How well do first-principles methods describe AlICl6 (P21)?

Volume: calculated: r2SCAN+D4 29.17 Å³/atom; r2SCAN+rVV10 28.38 Å³/atom | lab: 28.75 Å³/atom (diffraction)